First-principles data

- AgNCl in Fddd, #70: r2SCAN+rVV10 net magnetic moment 0.00 μB/atom
- Pd4Sn7Bi in P-43m, #215: PBEsol, quasi-harmonic to first order mean linear thermal expansion at 300 K by PBEsol 14.0 10⁻⁶/K, mean linear thermal expansion from 300 to 1000 K by PBEsol 14.4 10⁻⁶/K, mean Grüneisen parameter at 300 K by PBEsol 2.12, thermal pressure coefficient at 300 K by PBEsol 3.79 MPa/K
- ZrIr4Be in I4/mmm, #139: r²SCAN net magnetic moment 0.00 μB/atom
- Na2NiRhO6 in C2/c, #15: r2SCAN+U net magnetic moment 0.00 μB/atom
- Tl2Sn2S5 in C2/c, #15: GGA-PBE formation energy -0.35 eV/atom
- Li3SbSe3 in R3c, #161: r²SCAN net magnetic moment 0.00 μB/atom
- defect chalcopyrite CdGa2S4: vdW-DF3-opt2 formation energy -0.72 eV/atom
- AuAsTe in P212121, #19, compare: mixture: GGA-PBE band gap in PBE 0.61 eV
- ferruccite (NaBF4) in Cmcm, #63: r²SCAN electronic permittivity by r2SCAN 1.75
- CuBrCl in Cm, #8: r²SCAN volume 25.1 Å³/atom
- CeIr2BeSi in P4/nmm: GGA-PBE formation energy -0.84 eV/atom
- ThPtSi in P63/mmc, #194: r²SCAN density 11.81 g/cm³, energy above competing phases 15 meV/atom, cohesive energy 6.68 eV/atom, states at Fermi level 0.65 per eV per atom
- YFe2O4 in R-3m, #166: r2SCAN+rVV10 net magnetic moment 0.00 μB/atom
- ScPt3B2 in P6/mmm, #191, nonmagnetic calculation: r²SCAN volume 13.5 Å³/atom
- YMgAl in P-62m: r²SCAN net magnetic moment 0.00 μB/atom
- ottemannite Sn2S3 in Pnma, #62: r2SCAN+rVV10 volume 23.8 Å³/atom; vs experiment: volume 23.34 Å³/atom (diffraction)
- Li2MoO4 in Cmcm, #63: GGA-PBE calculated band gap 3.98 eV
- Ni(CN)2 in Fmm2, #42: HSE calculated band gap 4.46 eV; vs experiment: Ni(CN)2 (I41/amd): band gap 2.0 eV (powder, diffuse reflectance edge)
- TlRhSn2S6 in P-31m, #162: r2SCAN+rVV10 calculated band gap 1.42 eV
- PrPaO4 in I41/amd: r²SCAN (remark: 4f moments left out) net magnetic moment 0.00 μB/atom
- LuAlCl6 in R3: r2SCAN+rVV10 net magnetic moment 0.00 μB/atom
- Li2O2 in P21/c, #14: r²SCAN formation energy -1.44 eV/atom; vs experiment: Li2O2 (P63/mmc): formation enthalpy -151.8 kcal/mol (298 K)
- Tl2Sn2S3 in C2/c, #15: r2SCAN+rVV10 net magnetic moment 0.00 μB/atom
- BiRhTe in Pmn21, #31: r²SCAN net magnetic moment 0.00 μB/atom